First-principles data

- cotunnite-type barium bromochloride: r2SCAN0 calculated E_gap 7.14 eV
- orthorhombic SiHCl3 [Pnma, no. 62]: DD-r2SCANH calculated E_gap 9.84 eV
- triclinic Li11Mn2Rh4Ir3O20 [P-1, no. 2]: r2SCAN+U calculated E_gap 0.00 eV
- tetragonal ScCrO2F2 [I41md, no. 109]: HSE calculated E_gap 4.13 eV
- trigonal Zr3Cd2B4 [P-3m1, no. 164]: r²SCAN calculated E_gap 0.00 eV
- NaCrN2 [I-42d]: HSE calculated E_gap 0.00 eV
- orthorhombic sodium metasilicate [Cmc21, no. 36]: DD-r2SCANH calculated E_gap 8.41 eV
- orthorhombic CsBaF3 [Cmcm, no. 63]: HSE calculated E_gap 7.95 eV
- orthorhombic BaLuO2Cl [Cmcm, no. 63]: HSE calculated E_gap 5.12 eV
- Sr2ZnO2Cl2 [I4/mmm]: an optimally tuned hybrid with spin-orbit coupling calculated E_gap 4.21 eV; vs measured: band gap 3.66 eV (powder, 295 K, diffuse reflectance)
- trigonal Cs7(TeO3)2I3 [P-3, no. 147]: HSE calculated E_gap 4.91 eV
- CaTa2O6 [R32]: HSE calculated E_gap 4.13 eV; vs measured: CaTa2O6 (phase not stated): band gap 4.0 eV